DFT results

| crystal | space group | system | theory | remark | result | lab value |
|---|---|---|---|---|---|---|
| K2Sn2O3 | I213 | - | HSE06 | - | calculated minimum vertical gap between the valence and conduction bands 1.79 eV; calculated band-gap energy (incl. SOC) 1.65 eV | - |
| Al$_3$Ru$_2$ (0001) surface | P$\bar{3}$m1 | - | r2SCAN | - | E$_{vac}$ − E$_F$ 4.69 eV | - |
| Mn6SmGe6 | P6/mmm, no. 191 | - | Meep, on r²SCAN | - | contrast for dense lines and spaces on the mask 92.6 %; mask-induced best-focus difference between two pitches 8.2 nm | - |
| ZnCu$_2$GeSe$_2$S$_2$ | C2 | - | phonons at Γ and the response to a field (r²SCAN) | - | static permittivity entered in the AMSET transport calculation 12.1; effective polar optical phonon energy 31 meV | - |
| Sn$_2$Ga$_2$S$_5$ | Pna2$_1$ | - | DD-r²SCANH with spin-orbit coupling | - | calculated band gap 2.55 eV | Sn2Ga2S5 (orthorhombic): band gap = 2.14 eV |
| GaSiTe | R$\bar{3}$m | - | r2SCAN | - | calculated density 4.53 g/cc; energy relative to the most stable decomposition products 28 meV atom⁻¹; E$_{coh}$ 3.53 eV atom⁻¹ | - |
| sulvanite Cu3NbS4 | P-43m | - | the Bethe-Salpeter equation (on r²SCAN's bands) | - | lowest singlet exciton binding energy from the Bethe–Salpeter equation 0.416 eV; exciton singlet–triplet splitting 174.4 meV; energy difference ΔE between the first non-dark singlet state and the lowest singlet state 124 meV | - |
| GeSe2 | I-42d | - | HSE06 | - | formation energy -0.31 eV atom⁻¹ | GeSe2 (P21/c): formation enthalpy = -102 kJ/mol (by combustion calorimetry in fluorine) |
| GaPtTh | P$\bar{6}$2m | - | r2SCAN | - | volume per atom 21.2 A^3/atom | - |
| GaLaBaO$_4$ (103) surface | P2$_1$2$_1$2$_1$ | - | r2SCAN | - | γ$_{surf}$ 1.06 J m⁻² | - |
| Ga$_4$MnO$_8$ | C2/m | - | r2SCAN | - | shear modulus of elasticity 80 GPa; E 207 GPa | - |
| Mg15Cd | P-6m2 | - | r2SCAN | - | shear modulus of elasticity 24 GPa; E 60 GPa | - |
| Pt$_2$MgGe | Cmcm | - | r²SCAN+rVV10 | - | bulk modulus 151 GPa | - |
| Ba3BiN | P63/mmc | (21-30) surface | r²SCAN+rVV10 | perhaps lowered by a distortion | γ$_{surf}$ 0.67 J m⁻² | - |
| Al$_3$Se$_2$S$_2$ | C2/m | - | r2SCAN | - | volume per atom 19.0 A^3/atom | - |
| Ba2HfSnO6 | Fm-3m | temperature: 300, mass of: Sn, mass: 47.9 | Boltzmann equation in the hybrid HSE06, with Sn's mass set to 47.9 | - | ⟨κ$_l$⟩ (300 K, BTE, HSE06, one element assigned a different mass) 8.25 W/(m·K); maximum directional κ$_{lat}$ at T = 300 K from the phonon BTE with HSE06 force constants and an artificial mass for one element 8.25 W/(m·K); smallest principal value of the HSE06 BTE lattice thermal conductivity tensor at 300 K with the mass of one element artificially altered 8.25 W/(m·K); ratio of maximum to minimum directional lattice thermal conductivity at 300 K from the Boltzmann transport equation with HSE06 and a modified atomic mass for one element 1.00; HSE06-BTE mean phonon thermal conductivity κ$_{ph}$ at 300 K with no isotope disorder and the mass of one element substituted 8.30 W/(m·K); mean frequency-normalised phonon broadening at 300 K from HSE06 Boltzmann transport with one element's atomic mass artificially changed 1.72 % | - |
| LuLaO$_3$ | Pnma | - | r²SCANh | - | calculated minimum vertical gap between the valence and conduction bands 5.92 eV; calculated band-gap energy (incl. SOC) 5.83 eV; calculated density 8.23 g/cc; energy relative to the most stable decomposition products -12 meV atom⁻¹ | optical gap = 5.6 eV (perovskite) |
| MoZr$_4$N$_4$ | I4/m | - | r2SCAN | - | bulk modulus 239 GPa | - |
| V2AlN | P63/mmc | gap: HSE06 | Meep, on PBEsol | - | mask-induced best-focus difference between two pitches 8.1 nm; contrast for dense lines and spaces on the mask 92.9 % | - |
| Sc$_{10}$As$_3$Te$_3$ | P$\bar{6}$2m | - | r2SCAN | - | bulk modulus 85 GPa | - |
| ZrB (0001) surface | R$\bar{3}$m | - | r²SCAN+D4 | - | γ$_{surf}$ 1.87 J m⁻² | - |
| HfAg$_2$Cs$_2$S$_4$ | C222 | - | PBEsol, with HSE06's band energies | - | acoustic-mode share of the resistance to electron transport, to the nearest 5 percent 0.00 %; electron momentum scattering time 10 fs; best-axis electron mobility from a full-matrix-element calculation 39 cm²/Vs; magnitude of the Seebeck coefficient at an electron concentration of 10¹⁸ cm⁻³ in that model 450 μV/K; m*$_{DOS}$ (electrons, HSE06 bands) 0.70 mₑ; acoustic-phonon contribution to the hole resistivity, to the nearest 5% 0.00 % | - |
| ZrLa$_2$O$_5$ | Pnma | - | r2SCAN | - | calculated band gap 4.25 eV | - |
| NdAsO$_4$ | P2$_1$/c | - | first-order quasi-harmonic phonons in HSE06 (with r²SCAN's k-mesh correction) | - | quasi-harmonic atomic volume at 300 K (HSE06) 13.48 A^3/atom; fraction of the positive contribution to thermal expansion canceled by modes with negative Grüneisen parameters at 300 K (HSE06) 1 % | - |
| hexagonal Mn$_5$Si$_3$ | P6$_3$/mcm | j: 1.1, double counting: fixed, bands: r2scan, kelvin: 600 | r²SCAN+DMFT at 600 K with J = 1.1 eV and a fixed double counting, paramagnetic, with an assumed rate for phonons | - | electrical resistivity ρ of the paramagnetic phase at 600 K from DMFT 196 μΩ-cm; thermopower S (DMFT, PM phase, 600 K) -3.3 μV/K | - |
| Ta4MoMn | P4/mmm | - | r2SCAN | - | formation energy -0.10 eV atom⁻¹ | - |
| Hg3CdSe4 | Pmn21 | - | r²SCAN+rVV10 | - | formation energy -0.35 eV atom⁻¹ | - |
| ZrPdSb | Pnma | - | r2SCAN | - | calculated band gap 0.00 eV | - |
| AlB2-type TaB$_2$ | P6/mmm | - | r2SCAN | - | solar absorptance of a flat surface 22 %; visible light transmittance of a film 10 nm thick 22.2 %; plasmonic FOM (−Re ε/Im ε) at 555 nm 0.76; R(555 nm) 68 %; ΔR between polarizations at 555 nm 5 points | - |
| Na4CrO5 | I4 | - | r2SCAN | - | shear modulus of elasticity 33 GPa; E 82 GPa | - |
| ScAsS | Pnma | temperature: 300 | r²SCAN+rVV10 | - | 4ph scattering rate Γ$_{4ph}$ normalised by the total rate for heat-carrying modes at 300 K (BTE with r2SCAN force constants) 12.6 %; phonon mean free path at 50% cumulative lattice thermal conductivity at 300 K (BTE, r2SCAN) 16.6 nm | - |
| KVO$_2$(SO$_4$)·H$_2$O (10$\bar{2}$) surface | P2$_1$/c | - | r2SCAN | - | γ$_{surf}$ 0.26 J m⁻² | - |